With r²SCAN, we obtain for a neutral missing arsenic atom (VAs) (site 2 of 5) in Al3Ga3As5Sb (P1) (24 atoms per supercell) a calculated energy gap between occupied and unoccupied states of 0.000 eV.
Calculations on In4Al2Ga6As3Sb9 (Cm) with r²SCAN yield an average distance from Al to its 4 nearest neighbors of 2.605 Å and an average distance from In to its 4 nearest neighbors of 2.755 Å.
Calculations on SnGeSiN4 (P21/m) with PET-OMat-S (machine-learned potential) yield a G_VRH of 69.20 GPa, an E_VRH of 182.1 GPa, a Poisson's ratio νH in the Hill approximation of 0.316, an empirical Vickers hardness estimate of 10.45 GPa, a vL (polycrystal) of 7.240 km/s and an isotropic aggregate VS of 3.756 km/s.
With LDA, we obtain for lead selenite (P21/m) a mean atomic volume of 15 A^3/atom. Experimentally, it has a volume of 15.93 Å³/atom (diffraction).
With GGA-PBEsol, we obtain for gallium at the germanium position (GaGe) (site 2 of 2) in a sheet of GeAsSe (1/8 substitution) a cell length a of 5.047 Å, a b lattice parameter of 10.16 Å, a thickness between the outermost atoms of 3.540 Å, a mean dopant-site bond length (CN = 4) of 2.453 Å and a relative variation of the area per atom of 0.128 %.
Calculations on the (0001) facet of Mo2W (P-3m1) (film thickness 8.2 Å) with MACE-MPA-0 (machine-learned potential) yield a surface formation energy of 3.3 J m⁻².
Calculations on NbTaO5 (Pmc21) with GGA-PBE yield a calculated largest eigenvalue gap in the neighborhood of the Fermi level of 2.697 eV and a calculated energy gap between occupied and unoccupied states of 2.697 eV.
With HSE, we obtain for the (111) surface of diamond cubic Si (Fd-3m) (15.8 Å film, hydrogen-capped) an ionisation energy of 5.1 eV.
Calculations on SiGe3N4O2 (P1) with GGA-PBEsol yield a CBM effective mass of 0.38 m0.
Calculations on the (010) facet of IrTiSi2 (Pmc21) (film thickness 4.7 Å) with r²SCAN yield an E_vac − EF of 4.9 eV.
Calculations on a neutral oxygen self-interstitial (O_i) in ordered W0.5Mo0.5O2 (P-6m2) (24 atoms per supercell) with PBE+D3(BJ) yield a max. displacement of host atoms of 0.671 Å.
Calculations on the (100) facet of PtZrSi2 (Pmn21) (film thickness 6.1 Å) with rev-vdW-DF2 (remark: doubtful: it includes the strain energy of another functional's geometry) yield a surface formation energy of 1.4 J m⁻².
With rev-vdW-DF2, we obtain for WSeTe (P-3m1) a heat of formation of -0.3 eV/atom.
With GGA-PBE, we obtain for the (100) facet of SnCuNi2 (Ama2) (film thickness 6.4 Å) (remark: doubtful: it includes the strain energy of another functional's geometry) a surface formation energy of 1.0 J m⁻².
With GGA-PBEsol, we obtain for GaTlZnO4 (R3m) a hole effective mass (harmonic mean over directions) of 0.582 m0.
Calculations on CsKF2 (P4/mmm) with GGA-PBEsol yield a CBM effective mass of 0.47 m0.
Calculations on zirconium triselenide (P21/m) with PBE+D3(BJ) yield a mean interlayer d-spacing of 9.265 Å.
Calculations on GST124 (R-3m) with r²SCAN yield a cell length a of 4.294 Å and a c-axis length of 39.26 Å. In the lab, GeSb2Te4 (R-3m) shows a = 4.25, c = 41 Å (selected-area electron diffraction).
Calculations on the (010) surface of Ti3Cr3S (Cm) (11.4 Å film) with GGA-PBE (remark: doubtful) yield an E_vac − EF of 2.8 eV.
Calculations on alpha-Ti (P63/mmc) with GGA-PBE yield a cell length a of 2.939 Å and a c-axis length of 4.649 Å. In experiments on Ti (P63/mmc), a = 2.95, c = 4.72 Å.
Calculations on a neutral missing boron atom (VB) in BC2As (Pmm2) (referenced to the elemental phases, 32 atoms per supercell, biaxial ε∥ = +1% in (100)) with GGA-PBE (remark: doubtful: it includes the strain energy of another functional's geometry) yield an E_f of 0.9 eV.
Calculations on Hg2CdSe3 (P3m1) with HSE (remark: doubtful) yield a calculated largest eigenvalue gap in the neighborhood of the Fermi level of 0.282 eV.
Calculations on a (100) film of WP (about 11 Å thick, with Sb for the outermost P) with LDA yield an average nearest-neighbor distance ⟨dNN⟩ of 2.493 Å, a thickness between the outermost atoms of 11.67 Å and a distance from a substituted site to the nearest host atom in the film of 2.874 Å.
Calculations on the (100) facet of AlMnY (P4/nmm) (film thickness 8.4 Å) with LDA yield a density of electronic states g(E) within roughly 0.2 eV on either side of the Fermi level of 0.922 states/eV per atom, a spin polarisation near the Fermi level of -21.05 % and a maximum atom-resolved spin moment of 2.382 μ_B.